Computed values

Calculations on tetragonal Cs5 Sb3 Sr2 (I4/mmm) with SevenNet-l3i5 (machine-learned potential) yield a bulk modulus of 12 GPa.
Calculations on tetragonal Co1 Ir1 Ni1 Si6(100) (I4mm) (3.9 Å film) with revPBE (remark: doubtful: it includes the strain energy of another functional's geometry) yield a surface energy σ of 1.34 J/m^2.
Calculations on trigonal Cd1 Mg3 Te6 Zn2 (P31m) with PBEsol+D3 yield an electron effective mass m* of 0.11 m₀.
With PET-OMAD-S (machine-learned potential), we obtain for tetragonal C1 Ge4 Si5 (I-4m2) a GH of 52.96 GPa, a polycrystalline Young's modulus (Hill) of 133.3 GPa, a c11 of 169.0 GPa, a c12 of 43.21 GPa, a c13 of 63.86 GPa and a c33 of 147.7 GPa.
Calculations on hexagonal Na3Sb(10-10) (4.6 Å film) with LDA yield an E_vac − E_CBM of 2.60 eV. As measured, Na3Sb (hexagonal, P63/mmc) has an electron affinity of 2.5 eV (n-type).
Calculations on a thin film exposing the (110) face of In1 P1 (about 10 Å thick, with As for the outermost P) with AM05 yield a theoretical VBM–CBM gap of 0.91 eV.
Calculations on orthorhombic Al1 Br4 Cs1 (Pnma) with PBE yield a volume per atom of 41.7 Å³/atom. Experiment gives Al1 Br4 Cs1 (Pnma) a volume of 38.05 Å³/atom (293 K, diffraction).
Calculations on cubic ordered PbTe0.25S0.75 (Pm-3m) with PBEsol (remark: doubtful: the cell and its end members may not have kept one structure) yield a mixing energy relative to PbS and PbTe in the Fm-3m structure of 75.97 meV atom⁻¹.
With PBE, we obtain for the (11-20) surface of InGaN2 (P3m1) (6.8 Å film) a surface energy σ of 1.19 J/m^2.
Calculations on Ti3IrSi4 (Pm) with PBEsol yield an E_form of -0.71 eV per atom.
With PBEsol, we obtain for Al2TaNbO8 (P2) a theoretical VBM–CBM gap of 3.36 eV.
Calculations on trigonal ordered Sc0.5Ga0.5N (P3m1) with PET-OMat-S (machine-learned potential) yield a volume per atom of 13.2 Å³/atom.